Computed values

When KTi2As2O (P4/mmm) is calculated with r2SCAN (remark: the magnetic order is undecided), the maximum local magnetic moment is 0.21 μ_B, the μ_0M_s is 0.06 T, the Fermi-level spin polarization magnitude is 33 % and the energy of the lowest non-ferromagnetic order relative to the ferromagnetic state is 0.0 meV per magnetic atom. When Ag7CuMnGa7O8S8 (P1) is calculated with r2SCAN, the maximum local magnetic moment is 3.50 μ_B, the μ_0M_s is 0.00 T and the energy of the lowest non-ferromagnetic order relative to the ferromagnetic state is -1 meV per magnetic atom. When Sr8Ca7AuO16 (P-1) is calculated with r2SCAN0, the maximum local magnetic moment is 0.39 μ_B, the μ_0M_s is 0.00 T and the energy of the lowest non-ferromagnetic order relative to the ferromagnetic state is -1 meV per magnetic atom. When BaCa10Y2Hf16Cu6Te12Se (P4/mmm) is calculated with r2SCAN (remark: the magnetic order is undecided), the maximum local magnetic moment is 0.31 μ_B, the μ_0M_s is 0.02 T and the Fermi-level spin polarization magnitude is 10 %. Experiment gives BaRuO3 (3C cubic perovskite, Pm-3m) a saturation moment per atom of 0.16 μB. When BaRuO3 (P3) is calculated with r2SCAN, the maximum local magnetic moment is 0.69 μ_B, the μ_0M_s is 0.00 T and the energy of the lowest non-ferromagnetic order relative to the ferromagnetic state is -27 meV per magnetic atom. We ran r2SCAN on Ni5Co3O16 (R-3m) (remark: the magnetic order is undecided) and found that its maximum local magnetic moment is 0.69 μ_B, its μ_0M_s is 0.14 T, its Fermi-level spin polarization magnitude is 100 % and its energy of the lowest non-ferromagnetic order relative to the ferromagnetic state is -1 meV per magnetic atom. We ran r2SCAN+U+rVV10 on CuTcAsO7 (P-1) and found that its maximum local magnetic moment is 0.73 μ_B, its μ_0M_s is 0.00 T and its energy of the lowest non-ferromagnetic order relative to the ferromagnetic state is -4 meV per magnetic atom. When RuSi2O6 (P42/mnm) is calculated with r2SCAN, the maximum local magnetic moment is 1.08 μ_B, the μ_0M_s is 0.00 T and the energy of the lowest non-ferromagnetic order relative to the ferromagnetic state is -20 meV per magnetic atom. When Mg7Zn3Ni5O15 (I4mm) is calculated with HSE06, the maximum local magnetic moment is 1.68 μ_B and the μ_0M_s is 0.00 T. When Rh2NiAl (Fm-3m) is calculated with r2SCAN, the maximum local magnetic moment is 1.13 μ_B, the μ_0M_s is 0.47 T, the Fermi-level spin polarization magnitude is 82 % and the energy of the lowest non-ferromagnetic order relative to the ferromagnetic state is 103 meV per magnetic atom. When Ag3V(SO4)3 (P-1) is calculated with r2SCAN (remark: the magnetic order is undecided), the maximum local magnetic moment is 1.56 μ_B, the μ_0M_s is 0.10 T and the energy of the lowest non-ferromagnetic order relative to the ferromagnetic state is 0.0 meV per magnetic atom. We ran r2SCAN on V5MnBeSi (Pmm2) and found that its maximum local magnetic moment is 2.15 μ_B, its μ_0M_s is 0.00 T and its Fermi-level spin polarization magnitude is 0.00 %. When MoSbAs22Te12Se24 (Pm) is calculated with r2SCAN+rVV10, the maximum local magnetic moment is 1.99 μ_B, the μ_0M_s is 0.00 T and the energy of the lowest non-ferromagnetic order relative to the ferromagnetic state is -4 meV per magnetic atom. When IrTaO5 (Cc) is calculated with r2SCAN, the maximum local magnetic moment is 0.23 μ_B, the μ_0M_s is 0.00 T, the Fermi-level spin polarization magnitude is 0.00 % and the energy of the lowest non-ferromagnetic order relative to the ferromagnetic state is -5 meV per magnetic atom. When Y3ZrTiSn3 (P-6c2) is calculated with r2SCAN, the maximum local magnetic moment is 1.33 μ_B, the μ_0M_s is 0.16 T, the Fermi-level spin polarization magnitude is 22 % and the energy of the lowest non-ferromagnetic order relative to the ferromagnetic state is 7 meV per magnetic atom. We ran r2SCAN+U+rVV10 on MnSi2O6 (P-1) and found that its maximum local magnetic moment is 2.49 μ_B, its μ_0M_s is 0.00 T and its energy of the lowest non-ferromagnetic order relative to the ferromagnetic state is -20 meV per magnetic atom. We ran r2SCAN on Th3MnSi5 (P-62m) and found that its maximum local magnetic moment is 3.05 μ_B, its μ_0M_s is 0.00 T, its Fermi-level spin polarization magnitude is 0.00 % and its energy of the lowest non-ferromagnetic order relative to the ferromagnetic state is -9 meV per magnetic atom. When Pb7GdTh8Cl48 (P-3) is calculated with r2SCAN+rVV10 (remark: the magnetic order is undecided), the maximum local magnetic moment is 6.69 μ_B, the μ_0M_s is 0.04 T, the Fermi-level spin polarization magnitude is 30 % and the energy of the lowest non-ferromagnetic order relative to the ferromagnetic state is 3 meV per magnetic atom. When Fe4Pt5 (I4/mmm) is calculated with r2SCAN, the maximum local magnetic moment is 3.31 μ_B, the μ_0M_s is 1.36 T, the Fermi-level spin polarization magnitude is 55 % and the energy of the lowest non-ferromagnetic order relative to the ferromagnetic state is 45 meV per magnetic atom. When CoNb2S6 (P-3m1) is calculated with r2SCAN+rVV10 (remark: the magnetic order is undecided), the maximum local magnetic moment is 0.41 μ_B, the μ_0M_s is 0.00 T, the Fermi-level spin polarization magnitude is 0.00 % and the energy of the lowest non-ferromagnetic order relative to the ferromagnetic state is -1 meV per magnetic atom. We ran r2SCAN on V3O7 (C2) (remark: the magnetic order is undecided) and found that its maximum local magnetic moment is 0.44 μ_B, its μ_0M_s is 0.11 T, its Fermi-level spin polarization magnitude is 100 % and its energy of the lowest non-ferromagnetic order relative to the ferromagnetic state is 3 meV per magnetic atom. When Li3Cu4O8 (P-1) is calculated with r2SCAN (remark: the magnetic order is undecided), the maximum local magnetic moment is 0.23 μ_B, the μ_0M_s is 0.08 T, the Fermi-level spin polarization magnitude is 100 % and the energy of the lowest non-ferromagnetic order relative to the ferromagnetic state is 2 meV per magnetic atom. When Ni4(NO2)(NO3)7 (P1) is calculated with r2SCAN+U+rVV10, the maximum local magnetic moment is 1.70 μ_B, the μ_0M_s is 0.00 T and the energy of the lowest non-ferromagnetic order relative to the ferromagnetic state is -2 meV per magnetic atom. As measured, LiCrSi2O6 (P21/c) has an ordered moment of 2.06 μB (monoclinic pyroxene, low-temperature, powder, for Cr, neutron diffraction). When LiCrSi2O6 (P21/c) is calculated with r2SCAN+U, the maximum local magnetic moment is 2.39 μ_B, the μ_0M_s is 0.00 T and the energy of the lowest non-ferromagnetic order relative to the ferromagnetic state is -1 meV per magnetic atom. When CrWO4 (P21/c) is calculated with r2SCAN+U, the maximum local magnetic moment is 2.48 μ_B, the μ_0M_s is 0.73 T and the energy of the lowest non-ferromagnetic order relative to the ferromagnetic state is 9 meV per magnetic atom. We ran r2SCAN on CeTb3Se6 (R3) (remark: 4f moments left out) and found that its maximum local magnetic moment is 1.02 μ_B, its μ_0M_s is 0.00 T and its energy of the lowest non-ferromagnetic order relative to the ferromagnetic state is -2 meV per magnetic atom. We ran r2SCAN+U on ZnMn3Al8O16 (P-4m2) (remark: the magnetic order is undecided) and found that its maximum local magnetic moment is 4.02 μ_B, its μ_0M_s is 0.21 T and its energy of the lowest non-ferromagnetic order relative to the ferromagnetic state is -19 meV per magnetic atom. When KLaFe4Co2 (Amm2) is calculated with r2SCAN (remark: the magnetic order is undecided), the maximum local magnetic moment is 2.89 μ_B, the μ_0M_s is 1.07 T, the Fermi-level spin polarization magnitude is 54 % and the energy of the lowest non-ferromagnetic order relative to the ferromagnetic state is 0.0 meV per magnetic atom. When MnSn2 (I4/mcm) is measured, the ordered moment is 2.33 μB (tetragonal, for Mn, 4.2 K). When MnSn2 (I4/mcm) is calculated with r2SCAN, the maximum local magnetic moment is 3.60 μ_B, the μ_0M_s is 0.00 T, the Fermi-level spin polarization magnitude is 0.00 % and the energy of the lowest non-ferromagnetic order relative to the ferromagnetic state is -74 meV per magnetic atom. As measured, NiMoO4 (C2/m) has an ordered moment of 1.45 μB (for Ni, 1.5 K, neutron powder diffraction). When α-NiMoO4 is calculated with r2SCAN+U (remark: the magnetic order is undecided), the maximum local magnetic moment is 1.69 μ_B, the μ_0M_s is 0.32 T and the energy of the lowest non-ferromagnetic order relative to the ferromagnetic state is 0.0 meV per magnetic atom. We ran r2SCAN on Sr2ScV2O9 (P21/m) (remark: the magnetic order is undecided) and found that its maximum local magnetic moment is 0.75 μ_B, its μ_0M_s is 0.06 T and its energy of the lowest non-ferromagnetic order relative to the ferromagnetic state is 0.0 meV per magnetic atom. We ran r2SCAN on V3WO8 (Cmmm) (remark: the magnetic order is undecided) and found that its maximum local magnetic moment is 1.34 μ_B, its μ_0M_s is 0.00 T, its Fermi-level spin polarization magnitude is 0.00 % and its energy of the lowest non-ferromagnetic order relative to the ferromagnetic state is -1 meV per magnetic atom.